First-principles data

tetragonal YScGa [P4/nmm, tetragonal], at the lattice parameters of YScSn; DFT (r2SCAN); density of states N(E) averaged over approximately E_F ± 0.2 eV: 1.159 states/eV per atom; Drude plasma energy ħω_p averaged over directions: 2.258 eV; intraband plasma frequency ω_p (E ∥ ab): 2.458 eV; intraband plasma energy for polarisation parallel to the c axis: 1.792 eV; orientationally averaged ρλ figure of merit: 22.12 10⁻¹⁶ Ω m²; bulk resistivity × MFP, basal plane: 19.18 10⁻¹⁶ Ω m²
hexagonal Ti2NbCu6 [P6/mmm, hexagonal]; DFT (PBEsol); formation energy: -0.11 eV/atom
trigonal Rb2LuScS4 [P-3m1, trigonal]; PET-MAD-S 1.6 (machine-learned potential); Voigt–Reuss–Hill shear modulus: 28.89 GPa; Hill-averaged Young's modulus: 72.56 GPa; elastic stiffness constant C11: 90.47 GPa; elastic stiffness constant C12: 32.65 GPa; elastic stiffness constant C13: 25.55 GPa; elastic stiffness constant C33: 97.29 GPa
tetragonal Cu2CdSnTe4 [I-42m, tetragonal], -1.6% uniaxial deformation along [001]; DFT (r2SCAN) (remark: without LO-TO splitting); highest Γ-point phonon frequency: 188 1/cm [lab value: unstrained Cu2CdSnTe4 (I-42m): highest zone-centre phonon = 196 cm⁻¹ (powder, Raman)]